compound, space group, method, remark, result, observed
rhodium telluride RhTe8, P-1, r2SCAN+rVV10, -, energy of formation -0.08 eV/atom, -
NiVO(PO4), C2/c, r2SCAN+U, -, density 4.20 g/cm³; energy above competing phases -20 meV/atom, -
full-Heusler Ru2TiSi, -, DFT-PBE, -, energy of formation -0.87 eV/atom, -
RbPbCl3, Pnma, r2SCAN+rVV10, -, density 4.40 g/cm³; energy above competing phases 18 meV/atom; cohesive energy 3.37 eV/atom, -
sodium lithium vanadium chloride NaLiV2Cl6, R3, DFT (r2SCAN), -, density 2.71 g/cm³; energy above competing phases 25 meV/atom; cohesive energy 3.82 eV/atom, -
rubidium aluminum antimonide RbAlSb2, P42/ncm, r2SCAN+rVV10, -, volume 35.8 Å³/atom, -
rubidium yttrium chloride Rb3YCl6, P21/c, hybrid DFT (HSE06), -, net moment 0.00 μB/atom, -
potassium silver sulfide KAgS, I4/mmm, DFT-PBE, -, density 2.84 g/cm³; energy above competing phases 18 meV/atom; cohesive energy 2.86 eV/atom, -
CuNiBr4, Pc, r2SCAN+U+rVV10, -, energy above competing phases 23 meV/atom, -
WMoTe4, P-6m2, r2SCAN+rVV10, the crystal is unstable, energy given off on taking up O2 6.25 eV per molecule, -
AlSeI, Pca21, HSE06+D3, -, volume 31.2 Å³/atom, -
cesium gallium hydride CsGaH2, Cmcm, DFT (r2SCAN), -, density 3.77 g/cm³; cohesive energy 2.36 eV/atom, -
sodium rhenium oxide NaReO4, Cmcm, DFT-PBE, -, density 4.20 g/cm³; energy above competing phases -197 meV/atom; cohesive energy 5.45 eV/atom, NaReO4 (I41/a): density = 5.24 g/cm³
calcium palladium fluoride CaPdF6, R-3, hybrid DFT (HSE06), -, theoretical band gap 4.63 eV, -
BaVN2I, C2221, r2SCAN+rVV10, -, theoretical band gap 0.93 eV, -
MnFeAsO6, P-421m, r2SCAN+U, -, theoretical band gap 1.01 eV, -
cesium hydride CsH, I41/amd, DFT (r2SCAN), -, theoretical band gap 2.53 eV, CsH (Fm-3m): band gap = 4.4 eV (at zero pressure)
silver calcium yttrium telluride AgCaYTe3, R3m, hybrid DFT (HSE06), -, theoretical least direct gap 2.44 eV, -
cesium potassium scandium bromide Cs2KScBr6, P21/c, r2SCAN+rVV10, -, net moment 0.00 μB/atom, -
CsTl4F5, P21/m, DFT (r2SCAN), -, energy of formation -2.05 eV/atom, -
cobalt oxide CoO, P42/mmc, r2SCAN+U, -, net moment 0.00 μB/atom, -
double perovskite LiLa2SbO6, -, DFT (r2SCAN), -, volume 12.9 Å³/atom, volume = 12.81 Å³/atom (diffraction)
titanium tungsten phosphide TiWP2, P-6m2, DFT-PBE, -, volume 14.9 Å³/atom, -
FrIF, R-3m, r2SCAN+rVV10, -, energy of formation -1.85 eV/atom, -